Computed values

KNaTeO3 in P3 | r2SCAN | density: 3.710 g/cm^3 | mean nearest-neighbour (NN) spacing: 2.092 Å | length of lattice vector a: 6.047 Å | unit-cell edge length c: 6.720 Å | K–neighbour distance averaged over the 6 closest atoms: 2.761 Å | Na–neighbour distance averaged over the 6 closest atoms: 2.680 Å
TiPtSi2 in Pmc21 | optB86b-vdW | computed VBM–CBM gap: 0.00 eV
NiCu5 in Cmmm | EAM (force field) | cell volume per atom: 11.7 A^3/atom
GaNbO4 in I-4m2, (100) surface, 3.8 Å film | r2SCAN | ionisation energy: 8.17 eV
Y2C2IBr in #8 | LDA (remark: doubtful: it includes the strain energy of another functional's geometry) | E_f: -1.19 eV atom⁻¹
RbYCdAs2 in Cmc21, (010) surface, 15.0 Å film | PBE0@PBE | E_vac − E_CBM: 2.54 eV
OsRuAs4 in P2/m, (110) surface, 10.6 Å film | HSE06 | computed VBM–CBM gap: 0.00 eV
zinc-blende GaP in F-43m, (110) surface, 7.7 Å film | PET-MAD-S 1.6 (machine-learned potential) | specific surface energy: 0.87 J m-2 [experiment: surface energy = 1.9 J/m² (zinc-blende, (110) face)]
β-Ge3N4 in P63/m, (0001) surface, 4.6 Å film | HSE06@PBE | computed VBM–CBM gap: 1.55 eV
Zr4PtZn in #12, (100) slab, 5.4 Å thick film | LDA | computed VBM–CBM gap: 0.00 eV
GaAlO3 in #155, Al-site Hg (Hg_Al), 1 of 8 replaced | HSEsol | computed largest eigenvalue gap in the neighborhood of the Fermi level: 3.780 eV | computed HOMO-LUMO gap: 0.000 eV | total spin magnetic moment of the cell: 1 μB | highest spin magnetic moment among all atomic sites: 0.189 μB [experiment: GaAlO3 (alloy, R-3c): band gap = 6.45 eV (film, XPS energy-loss onset)]
C49 TiSi2 in Cmcm, (001) surface, 5.4 Å film | LDA | electron work function: 4.70 eV [experiment: TiSi2 (Fddd): work function = 3.95 eV]
Si3CGe2 in P3m1, neutral C vacancy, 24-atom cell, from the pure elements | PBEsol | formation energy E_f: -1.36 eV
ReSTe in #216, (001) slab, 15.0 Å thick film | PBEsol | mean nearest-neighbour (NN) spacing: 2.466 Å | slab thickness between the outermost nuclei: 13.20 Å | min. internuclear distance: 2.274 Å
monoclinic aluminum niobate in #12 | PET-OMAD-S (machine-learned potential) | cell volume per atom: 11.8 A^3/atom
AuAg3, (0001) film, about 9 Å thick, with Mg for the outermost Ag | PBEsol | electron work function: 4.24 eV